NaGaCl3Br [Cm], -2.4% uniaxial strain along [010]
functional: DFT (r2SCAN)
volume per atom: 29.3 Å³/atom

CaV₂Se₄ [C2/m, No. 12]
functional: PET-OMat-S (machine-learned potential)
isotropic shear modulus μ (Hill approximation): 30.36 GPa
E_VRH: 76.54 GPa
ν_H: 0.261
v_L (polycrystal): 4.463 km s⁻¹
transverse elastic wave velocity in the polycrystal: 2.540 km s⁻¹
elastic-constant Debye temperature T_D: 295.2 K

SrY2S3 [P-3m1], started as P-3m1 (form 2)
functional: DFT (r2SCAN)
average DOS within approximately ±0.2 eV of the Fermi level: 0.321 states/eV per atom
energy per atom referenced to form 1 in space group P3̄m1: -4.820 meV/atom

VNbO₅ [P4/nmm, No. 129], +1.5% uniaxial deformation along [100]
functional: rev-vdW-DF2
remark: doubtful
m_e*: 1.48 m₀

Sr₄TaNbO₉ [P3c1, No. 158]
functional: DFT (r2SCAN)
mass per unit volume: 5.545 g/cm³
average nearest-neighbor distance: 2.100 angstrom
cell length a: 5.916 angstrom
unit-cell parameter c: 15.18 angstrom
average nearest-neighbor distance at the 6-coordinate Sr site: 2.523 angstrom

La₃In₂Ga [P3̄m1, No. 164]
functional: hybrid DFT (HSE06)
ΔE_f: -0.62 eV/atom

LaCoSi [P4/nmm, No. 129]
functional: DFT (LDA)
remark: doubtful: it includes the strain energy of another functional's geometry
ΔE_f: -0.67 eV/atom

AgZnVO₄ [I4̄, No. 82]
functional: MS-B86bl
m_e*: 1.43 m₀

PbSb2O6 [P-31m], -3% biaxial strain in the (0001) plane
functional: DFT (LDA)
volume per atom: 14.0 Å³/atom
lab value: unstrained PbSb2O6 (P-31m): volume = 14.54 Å³/atom (diffraction)

Sc₂FeCo₃ [R3̄m, No. 166], -1.6% (0001) biaxial strain
functional: hybrid DFT (HSE06)
theoretical band gap E_g: 0.00 eV

CoZr₄N₅ [I4/m, No. 87]
functional: DFT-PBEsol
remark: not the ground state
net spin moment: 0.25 μB per atom

LaFe₂BiO₆ [R3̄, No. 148]
functional: DFT (LDA)
remark: not the ground state
net spin moment: 1.00 μB per atom